1. V2O5 (P-1), Re substituting for V (5-fold site), 1 in 8: DD-PBE0 (remark: doubtful) calculated largest gap near EF 1.270 eV; vs lab value: undoped V2O5 (orthorhombic Pmmn): optical gap = 2.11 eV (powder, 300 K, UV-vis diffuse reflectance)
2. Pt4NiCo5 (Cmmm): PBEsol compression modulus 249 GPa
3. Hf2Nb2S7Te (Cm), arsenic at the sulfur position (site 2 of 7), substitution level 1/14: MACE-MPA-0 (machine-learned potential) (remark: doubtful: it includes the strain energy of another functional's geometry) energy of substitution 1.64 eV
4. Nb2Ru (P-3m1), (10-10) surface, 7.8 Å film: r2SCAN electronic density of states near the Fermi level (within about 0.2 eV) 0.960 states/eV per atom
5. K5LiSb2 (R-3m): HSE06 me* 0.17 mₑ
6. V5Co8 (R-3m): MEAM (force field) G_VRH 75.65 GPa, Young's modulus (Voigt–Reuss–Hill average) 197.6 GPa, C11 292.4 GPa, C12 137.4 GPa, C13 109.9 GPa, C33 242.7 GPa
7. Ba6NiCu (P-31c), (11-20)-oriented surface, slab thickness = 7.6 Å: r²SCAN+rVV10 electronic density of states near the Fermi level (within about 0.2 eV) 1.009 states/eV per atom
8. Y2PtN2 (I4/mmm), O substituting for N, 1 in 10: rMS-RPBEl electronic density of states near the Fermi level (within about 0.4 eV) 0.157 states/eV per atom
9. nickel tantalate (NiTa2O6) (P42/mnm), titanium at the nickel position, substitution level 1/4: r2SCAN energy of substitution -3.31 eV
10. RbH2OF (Pnma), (010)-oriented surface, slab thickness = 8.3 Å: r2SCAN valence band maximum below the vacuum level 6.77 eV
11. Nb2PdPtGe2 (Pmc21): PBEsol electronic density of states near the Fermi level (within about 0.4 eV) 0.620 states/eV per atom, G_VRH 69.31 GPa, Young's modulus (Voigt–Reuss–Hill average) 187.1 GPa, highest zone-center phonon frequency of the computed cell 273.9 cm^-1, ΔH_mix relative to NbPtGe (Pnma) and NbPdGe (Pnma) -4.995 meV per atom, isotropic Poisson ratio (VRH) 0.350
12. Ni5Ge (C2/m): PBEsol compression modulus 223 GPa
13. Mg2ZnN2 (I4/mmm), (110)-oriented surface, slab thickness = 11.1 Å: HSE06 valence band maximum below the vacuum level 4.85 eV
14. In2Ga3P3As2 (Cm), Cd substituting for Ga (site 2 of 3), 1 in 9: PET-OMAD-S+D3(BJ) (machine-learned potential) energy of substitution 0.98 eV
15. Mg2Zn3S3Te2 (R3m): HSEsol calculated direct band gap 1.447 eV
16. SrPtAl2Si (I4mm), (100)-oriented surface, slab thickness = 6.3 Å: PBEsol (remark: doubtful) electronic density of states near the Fermi level (within about 0.2 eV) 0.508 states/eV per atom
17. Sr2AuBiO6 (C2/m), neutral native bismuth interstitial, 50-atom cell, μi = μi(pure element): SevenNet-0 (machine-learned potential) defect formation enthalpy ΔHf 0.47 eV
18. Ba2SmCu3O6 (P4/mmm): r2SCAN atomic volume 14.9 Å³ per atom
19. Y3PdAl5 (P-62m), (10-10)-oriented surface, slab thickness = 6.0 Å: SOGGA (remark: doubtful: it includes the strain energy of another functional's geometry) E_surf 1.67 J m⁻²
20. Ni (Fm-3m), (111) surface, 14.0 Å film: MEAM (force field) E_surf 1.63 J m⁻²; vs lab value: Ni (Fm-3m): mean surface energy = 1.94 J/m² (at melting point, in vacuum, zero creep)
21. Ga4SnSb2S (Fmm2): r2SCAN compression modulus 50 GPa
22. Ti2W5C3N4 (P3m1), oxygen at the nitrogen position (site 3 of 4), O doping level: 8.33%: HSE06 electronic density of states near the Fermi level (within about 0.4 eV) 0.259 states/eV per atom
23. Cu2GeSTe2 (Cm), neutral Cu-on-Ge antisite, 30-atom cell: LDA electronic density of states near the Fermi level (within about 0.4 eV) 0.450 states/eV per atom
24. Mo2AlC (R3m), (11-20) surface, 6.0 Å film: HISS calculated band-gap energy 0.00 eV